trigonal AuCu₂InSn₄ [P-3m1, trigonal], Pt-on-Cu substitution (Pt_Cu), 1 out of 8 by MS-B86bl (remark: doubtful: it includes the strain energy of another functional's geometry) → substitution energy -1.21 eV
Zr2NiPt [Pmc21] by AM05 → density of states within about 0.4 eV of the Fermi level 0.850 states/eV per atom
monoclinic Ni₂Si₂TiW [P2₁/m, monoclinic], (010) surface plane, 3.6 Å thick layer by r2SCAN → calculated band gap 0.00 eV
triclinic Cd₃STe₅Zn₃ [P1, triclinic], neutral antisite Zn on the Cd sublattice (Zn_Cd) (site 1 of 3), vs. pure elements, 24 atoms/cell by HSE06 (remark: doubtful: it includes the strain energy of another functional's geometry) → formation energy -0.07 eV
NiAs-type SeTi [P6₃/mmc, hexagonal], Pd-on-Ti substitution (Pd_Ti), 1 out of 18 by r2SCAN → lattice constant a 3.493 Å, lattice constant c 6.616 Å, mean distance from the doped site to its 6 nearest neighbours 2.640 Å, change in volume per atom 1.859 %
hexagonal HfN₂Zr [P6₃/mmc, hexagonal], (11-20) surface plane, 4.8 Å thick layer by r2SCAN → surface energy 2.70 J/m2
orthorhombic Al₃Pt₅ [Pbam, orthorhombic], Tl-on-Al substitution (Tl_Al) (next to 2 Al and 10 Pt), 1 out of 12 by MACE-MPA-0 (machine-learned potential) → substitution energy 2.71 eV
orthorhombic IrSbTe [Pca2₁, orthorhombic] by PBEsol (remark: doubtful: two programs disagree under PBEsol) → formation energy -0.44 eV/atom
monoclinic Co₆Fe₃Ni₂Pd₄ [Cm, monoclinic] by EAM (force field) → bulk modulus 160 GPa
trigonal Ga₅IrSc₃ [P31m, trigonal], neutral antisite Ir on the Sc sublattice (Ir_Sc), vs. pure elements, 27 atoms/cell by PET-OMat-S (machine-learned potential) → formation energy 2.25 eV
rhombohedral C₂N₂TaZr₃ [R-3m, rhombohedral], neutral C vacancy (V_C), 32-atom simulation cell by PBEsol → density of states within about 0.4 eV of the Fermi level 0.301 states/eV per atom
monoclinic FeGa₂Y₈ [C2/m, monoclinic], (110) surface plane, 9.5 Å thick layer by WC → work function 2.48 eV
orthorhombic Cu₅Ni [Amm2, orthorhombic], (010) surface plane, 3.8 Å thick layer by PBEsol → magnetic moment 0.06 μB/atom
tetragonal AlAsIn₂Sb₂ [I-4m2, tetragonal], neutral Al self-interstitial (Alᵢ), vs. pure elements, 30 atoms/cell by r2SCAN+rVV10 → formation energy 2.47 eV
kieserite-type H₂MnO₅Se, neutral antisite Mn on the Se sublattice (Mn_Se), 36-atom simulation cell by HSE06 (remark: not the ground state) → calculated widest gap near the Fermi level 1.653 eV, calculated gap between filled and empty levels 0.609 eV, net spin moment of the cell 21 μB, largest spin moment on one atom 4.563 μB
hexagonal Se₂Zr [P-6m2, hexagonal], atomically thin sheet, 1 ML by r2SCAN+D3(BJ) → ionization potential 6.64 eV [experiment: Se2Zr (P-3m1): ionisation energy 6.12 eV (single crystal, (001) face, photoemission)]